Calculated properties

With r2SCAN+rVV10, we obtain for Pt2CoFe in Pmmn, orthorhombic a total magnetic moment per atom of 1.4 μB/atom.

Calculations on ReLa2O6 in P21/c, monoclinic with r²SCAN (remark: the magnetic order is undecided) yield a maximum local magnetic moment of 0.39 Bohr magnetons, a magnetization of 0.09 T and an E(lowest non-FM order) − E(FM) of 0.0 meV per magnetic atom.

Calculations on V2Mg3O8 in R-3m, rhombohedral with r²SCAN yield a ΔE_f of -2.8 eV atom⁻¹.

Calculations on CrO2 in Pnma, orthorhombic with r2SCAN+U yield a total magnetic moment per atom of 0.7 μB/atom. As measured, CrO2 (tetragonal, P42/mnm) has a saturation moment per atom of 0.667 μB (low temperature).

With r²SCAN, we obtain for NpCo2 in R3m a mean atomic volume of 15 A^3/atom. Experimentally, NpCo2 (Fd-3m) has a volume of 14.56 Å³/atom (diffraction).

Calculations on FeSO4F in C2/c, monoclinic (transition: Néel) with r2SCAN+U fit to orders, mean field yield a MFA antiferromagnetic transition temperature T_N by energy-mapping analysis of 229 K.

With PBE, we obtain for Mg2PtSn in F-43m a ΔE_f of -0.4 eV atom⁻¹.

With r2SCAN+rVV10, we obtain for Cs2GeBr6 in Fm-3m, cubic a ΔE_f of -1.3 eV atom⁻¹.

Calculations on AlInLa2O6 in R-3, rhombohedral with DD-r2SCANH with spin-orbit coupling yield an offset of the lowest direct gap above the band gap computed with DD-r²SCANH of 0.12 eV.

With PBE with independent particles and HSE06's gap, where absorption reaches 1 per μm, we obtain for Er4Ba3O9 in R3, rhombohedral (gap: HSE06, wavelength: 589, thickness: 500) a photon energy at α = 1 × 10⁴ cm⁻¹ of 5.28 eV.

Calculations on YThFe4 in F-43m with r²SCAN yield a mean atomic volume of 17 A^3/atom.

Calculations on Ta3C2S2 in P-6m2 (no spin) with PBE yield a mass per unit volume of 9.09 g/cc, an E_coh per atom of 7.39 eV atom⁻¹ and an electronic DOS g(E_F) of 0.51 per eV per atom.

Calculations on FeCsF4 in P4/mmm, tetragonal with PBE yield a total magnetic moment per atom of 0.0 μB/atom.

Calculations on V4C2N in P4122, tetragonal (compare: mixture) with PBEsol against the same mixture yield a ΔE vs. competing-phase mixture (PBEsol) of 37 meV atom⁻¹.

With r2SCAN, on the structure from r2SCAN+rVV10, we obtain for sulvanite Cu3VS4 in P-43m a high-frequency dielectric constant calculated with r2SCAN of 7.00.

Calculations on PtIrLaSi2 in P4/nmm, tetragonal with r²SCAN yield a total magnetic moment per atom of 0.0 μB/atom.

With r²SCAN, we obtain for MoCr2C2 in Cmcm a maximum local magnetic moment of 2.00 Bohr magnetons, a magnetization of 0.00 T and a magnitude of the spin polarization at the Fermi level of 0.0 %.

Calculations on Co2B2O5 in P-1, triclinic with r2SCAN+U yield a ΔE_f of -2.1 eV atom⁻¹.

Calculations on MoCl3 in R-3, rhombohedral with r2SCAN+rVV10 yield a mass per unit volume of 3.64 g/cc, a signed distance to the hull of all other phases (positive above) of -89 meV atom⁻¹ and an E_coh per atom of 3.75 eV atom⁻¹. As measured, MoCl3 (phase not stated) has a density of 3.74 g/cm³.

With r²SCAN, we obtain for V3Co2O10 in C2, monoclinic a total magnetic moment per atom of 0.2 μB/atom.

With r2SCAN+rVV10, we obtain for β-K2SO4-type MoRb2O4 a calculated direct band gap of 5.03 eV.

Calculations on NbBAs in P63/mmc, hexagonal with PBE yield a mean atomic volume of 14 A^3/atom.

With r2SCAN+U, we obtain for CrSO4F in P4/n, tetragonal a ΔE_f of -2.0 eV atom⁻¹.

Calculations on Co4LaKP4 in P4/mmm, tetragonal with r²SCAN yield a mass per unit volume of 5.27 g/cc, an E_coh per atom of 4.49 eV atom⁻¹ and an electronic DOS g(E_F) of 0.562 per eV per atom.